Calculated properties

1. beta-Si3N4 [P63/m], (0001) surface, 4.3 Å film: HSE06@PBE conduction band minimum below the vacuum level 3.99 eV; vs experimental value: Si3N4 (amorphous): electron affinity 2 eV
2. tetragonal ordered Ta0.6Nb0.4C [No. 139]: PBE lattice parameter a 3.170 Å, c-axis lattice parameter 22.39 Å
3. monoclinic Sb2BiBrI2 [No. 4]: PBE (remark: without LO-TO splitting) highest Γ-point phonon frequency 149 cm^-1
4. monoclinic CoGe(100) slab, 11.3 Å film: r²SCAN D(E) averaged from about 0.2 eV below to about 0.2 eV above E_F 0.602 states/eV per atom
5. CdHgSTe [P3m1], (11-20) surface, 6.6 Å film: LDA conduction band minimum below the vacuum level 4.44 eV
6. CuAuSn, (001) film, about 13 Å thick, with Sb for the outermost Sn: PBE avg. NN distance r_NN 2.747 Å, thickness between the outermost atoms 10.69 Å, distance from a substituted site to the nearest host atom in the film 2.923 Å
7. Pt2Mo-type VNi2 [Immm]: LDA lattice parameter a 2.462 Å, unit-cell parameter b 3.496 Å, c-axis lattice parameter 7.420 Å; vs experimental value: a = 2.559, b = 3.549, c = 7.641 Å (diffraction, on the paper's own axes)
8. Pb3CdSn2Te4Se2 [Cmmm]: PET-OMat-S (machine-learned potential) atomic volume 31.8 A^3/atom